* P in #166: DD-r²SCANH computed minimum direct band gap 4.934 eV [experiment: P (black phosphorus, Cmce): band gap = 0.3 eV (bulk)]
* HfSn2PtSe8 in #10: HSE06+D3 computed minimum direct band gap 1.037 eV
* K2AgCuTe2 in #187: DFT-PBEsol computed minimum direct band gap 0.391 eV
* TlSnSbBr6 in #149, using the TlGeSbBr6 cell parameters: DFT (LDA) computed minimum direct band gap 1.737 eV
* CrN2 in P63/mmc: DFT-HSE06 computed minimum direct band gap 0.788 eV
* C16H4Cl4N4 in #2, under 0.5 GPa: HSE06+D3 computed minimum direct band gap 2.365 eV
* HgZn5Se4Te2 in #157: r²SCAN+D3(BJ) computed minimum direct band gap 1.004 eV
* Cu4AlGa3O8 in P1: DFT-r2SCAN computed minimum direct band gap 0.363 eV
* H2Ca2O3 in P-3m1: DFT-HSE06 computed minimum direct band gap 5.497 eV
* kesterite Cu2ZnGeS4, uniaxial [110] strain of -2%: DFT-HSE06 computed minimum direct band gap 1.990 eV, median photon energy hν for optical transitions 6.388 eV [experiment: unstrained Cu2ZnGeS4 (I-4): band gap = 2.25 eV (single crystal, spectroscopic ellipsometry at room temperature)]
* Ga3Al3P4N2 in P3m1, -2.4% biaxial strain in the (11-20) plane: r²SCAN+D4 computed minimum direct band gap 0.323 eV
* InTe in #12: PBEsol+D3(BJ) computed minimum direct band gap 0.597 eV [experiment: InTe (I4/mcm): band gap = 0.22 eV (polycrystal, optical absorption)]
* VS2H in #160: HSE12s+SOC computed minimum direct band gap 2.713 eV
* Li4SiGeS6 in #1: DFT-HSE06 computed minimum direct band gap 3.913 eV
* LaAlB2O6 in #148: PBEsol+D3(BJ) computed minimum direct band gap 4.862 eV
* powellite (CaMoO4): evGW0@r²SCAN computed minimum direct band gap 6.100 eV [experiment: band gap = 4.5 eV (tetragonal scheelite, single crystal, optical absorption)]
* Tl2CdSiS4 in I-42m: DFT-r2SCAN computed minimum direct band gap 1.454 eV
* N-Nb2O5 in C2/m, -2% biaxial strain in the (001) plane: DFT-PBEsol computed minimum direct band gap 2.176 eV [experiment: unstrained Nb2O5 (orthorhombic, Pbam): band gap = 3.5 eV]
* hexagonal La2O3 in #164: DFT-PBEsol computed minimum direct band gap 3.873 eV [experiment: La2O3 (C-form, Ia-3): optical gap = 5.6 eV (film, onset of strong absorption, UV absorption edge)]
* SrNb2Se6 in P-31m: BLYP computed minimum direct band gap 0.700 eV
* GaAl4P4As in #82: DFT-HSE06 computed minimum direct band gap 2.751 eV, hole effective mass (harmonic mean over directions) 0.306 mₑ
* C14H14N4O4 in #2: HISS computed minimum direct band gap 3.961 eV
* InGa2AlSb4 in I-4: N12-SX computed minimum direct band gap 1.023 eV, hole effective mass (harmonic mean over directions) 0.115 mₑ
* NaAg3HfTe4 in #215, uniaxial [001] strain of +2.4%, laterally clamped: DFT-HSE06 computed minimum direct band gap 2.958 eV, hole effective mass (harmonic mean over directions) 0.533 mₑ, strain energy per atom 3.059 meV/atom, axial stress under uniaxial loading (tensile positive) 0.915 GPa